First-principles data

PbYBiO6 (space group P312) | r2SCAN | mean atomic volume: 14.3 Å3/atom
TlAsO2 (space group C2/c) | r2SCAN+rVV10 | net magnetization: 0.00 Bohr magnetons per atom
Na4SnS4 (sodium orthothiostannate) (space group P-42_1c, #114) | r2SCAN | ΔHf: -1.15 eV atom⁻¹
Tb5Ni2Bi (space group I4/mcm, #140) | r2SCAN | ΔHf: -0.51 eV atom⁻¹
Ba3Sm4O9 (space group R3, #146) | r2SCAN | density: 6.58 g/cm³ | energy relative to competing phases: 41 meV/atom
10 nm film of Al9Ga11In16N36 doped with barium | drift-diffusion with HSE06 capture coefficients and radiative matrix elements | log10 of the internal quantum efficiency (IQE) at 10 A/cm²: -0.000109 %
half-Heusler MgPdSb (space group F-43m), (110) surface | r2SCAN | E_vac − EF: 4.45 eV
TlGaF6 (space group R-3, #148) | r2SCAN+rVV10 | electron density-of-states effective mass: 0.56 m_e | electron effective mass in the lightest direction: 0.53 m_e | electron effective mass in the heaviest direction: 0.60 m_e | energy of the next band above the CBM at the same k-point, relative to the CBM: 5.00 eV | density of states effective mass of holes mdh: 10.45 m_e | lowest hole effective mass in any crystal direction: 3.81 m_e
HfTa2BeB5 (space group C2, #5), hydrogen at an interstitial site | r2SCAN | binding energy of a single interstitial H atom: -1.71 eV | excess volume of the cell with one added H atom over the pristine cell: 2.6 Å³ | change in total magnetization of the cell upon insertion of one H atom: 0.00 μ_B
BaBi3 (space group Pm-3m), (221) surface | r2SCAN+rVV10 | E_vac − EF: 3.45 eV
ZnO doped to 10^15 cm⁻³ with lithium, grown at 950 °C in 10^0 bar of hydrogen with the anion chemical potential a fraction 0.85 of the way from the anion-poor to the anion-rich limit, and subsequently annealed at 950 °C | HSE (33% exact exchange) defect energies in mass-action equations (remark: hydrogen from H2 or its compound with the anion, whichever gives it the lower chemical potential) | Fermi level EF at T = 300 K: 0.468 eV | base-10 logarithm of the equilibrium solubility in cm⁻³: 19.91 | supersaturation (μ − μ_sat): -1.11 eV
Rb2SeF6 (space group Fm-3m, #225) | r2SCAN+rVV10 | density: 3.92 g/cm³ | energy relative to competing phases: 21 meV/atom | cohesive energy Ec: 3.50 eV atom⁻¹
Co4P6N12S (space group I-43m, #217) | r2SCAN | ΔHf: -0.50 eV atom⁻¹
SnTeO5 (space group C222_1, #20) | r2SCAN | density: 6.73 g/cm³ | energy relative to competing phases: 49 meV/atom | cohesive energy Ec: 4.10 eV atom⁻¹
HS-Si(O)-O-Si-H dimer configuration at ε = +1% | PBE | combined strain and steric hindrance energy: 0.68 eV per dimer
Ti2Nb3Ge3 (space group Cmcm, #63) | r2SCAN | mean atomic volume: 16.3 Å3/atom
Y2Rh2In (space group P4/mbm, #127) | r2SCAN | mean atomic volume: 21.1 Å3/atom
Nd6Cu2Al10H (space group P-6, #174), treated as non-magnetic | r2SCAN | ΔHf: -0.46 eV atom⁻¹
V4GaGe3 (space group I4/mcm, #140) | LDA | net magnetization: 0.00 Bohr magnetons per atom
CrB-type zirconium monosilicide | r2SCAN | mean atomic volume: 17.6 Å3/atom [measured: volume 17.49 Å³/atom (diffraction)]
TlAsSe2 (space group P1, #1), vacancy on the thallium sublattice | the study of a defect (r2SCAN, against HSE06's band edges, with one trapped carrier's self-interaction removed) | defect formation energy E_f (EF at midgap, most favorable chemical potentials): 0.29 eV
Cs4Li3F7 (space group P321) | r2SCAN | high-frequency dielectric constant ε∞ (r2SCAN): 1.97
MoS2: monolayer MoS2 with 1 Mo, 1 O and 2 H added, structure c6f761 | Our DFT code (PBEsol) | relative energy (starting structure = 0): -2.23 eV
KSrYF6 (space group P-6, #174) | r2SCAN | ΔHf: -4.09 eV atom⁻¹
GaAs, doped with 10^19.3 cm⁻³ Zn, grown at 900 °C with anion share 0.7 | VASP (PBEsol with hybrid band edges) (remark: in holes, at the solubility limit) | log10 of the maximum achievable doping in cm⁻³: 20.21
CaPdAs (space group P6_3/mmc, #194), (10-12) face | r2SCAN | E_vac − EF: 4.14 eV
FeOCl (ferric oxychloride) (space group Pmmn, #59) | r2SCAN+rVV10 | maximum local magnetic moment: 3.73 μ_B | spontaneous magnetization: 0.00 T | energy advantage of parallel spin alignment over the best alternative arrangement: -183 meV per magnetic atom
CaNi2Si2 (space group I4/mmm) | r2SCAN | density: 4.69 g/cm³ | cohesive energy Ec: 4.80 eV atom⁻¹ | Fermi-level density of states: 0.54 per eV per atom
B1 yttrium monosulphide | r2SCAN+rVV10 | net magnetization: 0.00 Bohr magnetons per atom
ScCuZnP2 (space group P3m1) | r2SCAN+rVV10 | net magnetization: 0.00 Bohr magnetons per atom
RaCeN2 (space group P4/nmm, #129) | r2SCAN | mean atomic volume: 21.6 Å3/atom
Ce3Ni4Si4 (space group Immm) | r2SCAN (remark: the magnetic order is undecided) | net magnetization: 0.00 Bohr magnetons per atom